Computed values

We ran optPBE-vdW on ordered Cs₀.₅Rb₀.₅SbS₂ in C2 and found that its calculated E$_{g}$^dir is 1.828 eV.
We ran HSE on the (100) surface of Ga3PAs2 in C2 (11.8 Å film) and found that its calculated E$_{g}$^dir is 1.635 eV.
We ran r2SCAN+SOC on Pb$_{2}$SSe (110) in No. 129 (film 12.3 angstroms in thickness) and found that its calculated E$_{g}$^dir is 1.101 eV. Measurements on bulk PbS0.5Se0.5 (alloy, Fm-3m) find a band gap of 0.33 eV (300 K).
We ran HSE12s on Al$_{5}$As$_{2}$Sb$_{3}$ (010) in No. 8 (film 8.4 angstroms in thickness) and found that its calculated E$_{g}$^dir is 1.682 eV.
When SnCdPb$_{2}$Te$_{4}$ (110) in No. 99 (film 9.5 angstroms in thickness) is calculated with HSE, the calculated E$_{g}$^dir is 0.876 eV.
When an isolated sheet of Pd$_{2}$SeS$_{3}$ in No. 7 (1-layer) is calculated with EV93, the calculated E$_{g}$^dir is 1.361 eV.
We ran HSEsol on Zn$_{4}$MgS$_{4}$Se (100) in No. 44 (film 5.8 angstroms in thickness) and found that its calculated E$_{g}$^dir is 3.093 eV.
We ran HSE on HgBaAsF (100) in No. 129 (film 6.7 angstroms in thickness) and found that its calculated E$_{g}$^dir is 1.183 eV.
We ran GGA-PBEsol on a film, in (001) orientation, of Pb$_{2}$O$_{3}$ (about 9 Å thick, with silicon in place of the outermost lead) and found that its calculated E$_{g}$^dir is 0.402 eV.
When an isolated sheet of PtHfS$_{4}$ in No. 12 (2L) is calculated with HSE06+D3(BJ), the calculated E$_{g}$^dir is 2.204 eV.
When a film, in (101) orientation, of CdO (about 10 Å thick, with zinc in place of the outermost cadmium) is calculated with HSE, the calculated E$_{g}$^dir is 2.216 eV.
When an isolated sheet of GeI$_{2}$ in No. 164 (2L) is calculated with rev-vdW-DF2, the calculated E$_{g}$^dir is 2.273 eV.
When Bi$_{2}$AsS$_{2}$ (010) in No. 12 (film 6.1 angstroms in thickness) is calculated with DFT-LDA, the calculated E$_{g}$^dir is 0.519 eV.
We ran r²SCAN on Ag2SnSSe2 in Cmc21 and found that its calculated E$_{g}$^dir is 0.325 eV.
We ran HSE on a (010) slab of orthorhombic BaSrZnP₂ (barium strontium zinc phosphide) in Cmc2₁, No. 36 (8.3 Å thick) and found that its calculated E$_{g}$^dir is 1.225 eV.
We ran LAK on Mg2Cd3SSe4 in R3m and found that its calculated E$_{g}$^dir is 1.925 eV.
When Mg$_{2}$SrP$_{2}$ (11$\bar{2}$0) in No. 164 (film 12.8 angstroms in thickness) is calculated with DFT-LDA, the calculated E$_{g}$^dir is 1.510 eV.
We ran HISS on Sr2CrN3 in P-1 and found that its calculated E$_{g}$^dir is 2.578 eV.
When Cu$_{2}$BaSe$_{2}$ (11$\bar{2}$0) in No. 164 (film 8.3 angstroms in thickness) is calculated with HSE, the calculated E$_{g}$^dir is 1.880 eV. In the lab, bulk Cu2BaSe2 (Pnma) shows a band gap of 1.8 eV (powder, 295 K, diffuse reflectance).
We ran r²SCAN on Rb2Se5 in C2/m and found that its calculated E$_{g}$^dir is 1.291 eV.
We ran GGA-PBEsol on Tl$_{5}$LaTe$_{4}$ in No. 12 and found that its calculated E$_{g}$^dir is 0.931 eV.
We ran HISS on TiSe$_{2}$ (001) in No. 227 (film 5.0 angstroms in thickness) and found that its calculated E$_{g}$^dir is 1.837 eV. Experiment gives TiSe2 (P-3c1) a band gap of 0.11 eV (film, 2 layers, 10 K, ARPES).
When CdCa$_{2}$Sb$_{2}$ (110) in No. 62 (film 7.7 angstroms in thickness) is calculated with HSE03, the calculated E$_{g}$^dir is 0.839 eV.
When AlHgSCl (11$\bar{2}$0) in No. 156 (film 3.6 angstroms in thickness) is calculated with HISS+SOC, the calculated E$_{g}$^dir is 3.433 eV.
When CdSrAsI in No. 166 is calculated with GGA-PBEsol, the calculated E$_{g}$^dir is 0.611 eV.
When IrF$_{3}$ (10$\bar{1}$0) in No. 167 (film 5.7 angstroms in thickness) is calculated with HSE, the calculated E$_{g}$^dir is 1.608 eV.
When NbLaNaKO$_{5}$ (100) in No. 129 (film 11.5 angstroms in thickness) is calculated with HSE, the calculated E$_{g}$^dir is 4.083 eV.
When HgCd$_{4}$Se$_{2}$Te$_{3}$ (010) in No. 160 (film 6.7 angstroms in thickness) is calculated with r²SCAN, the calculated E$_{g}$^dir is 1.644 eV.
When YSeF (100) in No. 129 (film 11.5 angstroms in thickness) is calculated with r²SCAN, the calculated E$_{g}$^dir is 1.989 eV.
When B$_{2}$NP (100) in No. 31 (film 12.9 angstroms in thickness) is calculated with HSE, the calculated E$_{g}$^dir is 2.181 eV.
We ran HSE06+D3(BJ) on BiSbSeTe$_{2}$ in No. 166 and found that its calculated E$_{g}$^dir is 0.488 eV and its hole effective mass m$_{h}$* harmonically averaged over directions is 0.158 m₀.
We ran HSE on Zn$_{2}$MgN$_{2}$ (11$\bar{2}$0) in No. 164 (film 5.0 angstroms in thickness) and found that its calculated E$_{g}$^dir is 0.738 eV.